DFT results

| crystal | space group | method | volume [A^3/atom] | lab value |
|---|---|---|---|---|
| AgZnSn | F-43m | r2SCAN | 21.3 | - |
| GeSi3 | C2/m | r2SCAN+rVV10 | 20.6 | - |
| AgYAl4 | Immm | PBEsol | 18.9 | - |
| SrCa3Au2Sb2 | P-4m2 | r2SCAN | 27.4 | - |
| AuZn | P213 | SG4 | 15.5 | AuZn (Pm-3m): volume 15.58 Å³/atom (diffraction) |
| SnGeSi | P3m1 | vdW-DF3-opt2 | 26.0 | - |
| CaMgGe | P4/nmm | r2SCAN | 23.6 | - |
| SnCd6S3Te4 | Imm2 | PBEsol | 25.2 | - |